Computed values

In experiments on Sc2O2S (hexagonal, P63/mmc), the formation enthalpy is -1828 kJ/mol (298 K). At the r2SCAN level, trigonal Sc2O2S (scandium oxysulfide) (P-3m1) shows a formation energy from the elements of -3.36 eV per atom.
According to PBEsol, monoclinic AgMnO2 (C2/m) (-2% biaxial strain parallel to (100)) (remark: not the ground state) has a mean atomic volume of 12.0 Å^3/atom.
According to PBEsol+D3(BJ), trigonal CdMgSe3Zn (P3m1) has a calculated bandgap of 1.05 eV.
In the lab, Sr2BN2Cl (Pnma) shows a volume of 19.73 Å³/atom (diffraction). According to r2SCAN, Sr2BN2Cl (R-3m) has a mean atomic volume of 20.8 Å^3/atom.
According to PET-OMat-S (machine-learned potential), tetragonal NbSn2V5 (P-4m2) has a Voigt–Reuss–Hill shear modulus of 39.08 GPa, an isotropic Young's modulus in the Voigt–Reuss–Hill (VRH) scheme of 107.4 GPa, an elastic constant C11 of 212.8 GPa, an elastic constant C12 of 89.48 GPa, an elastic constant C13 of 110.5 GPa and an elastic constant C33 of 238.6 GPa.
According to PBEsol, monoclinic H2RbSn (C2) has a formation energy from the elements of -0.11 eV per atom.
According to PBEsol, BaSr3SbBr5 (Imm2) (-1.6% biaxial strain in the (010) plane) (remark: doubtful) has a ⟨ε∞⟩ of 4.497 and a directionally averaged long-wavelength refractive index of 2.121.
According to PET-MAD-S 1.6 (machine-learned potential), La2W4SiGe3C2 (I4mm) (+1.6% uniaxial strain along [110], other dimensions held) (remark: without LO-TO splitting) has a maximum zone-center phonon frequency (no LO-TO splitting) of 734 cm^-1.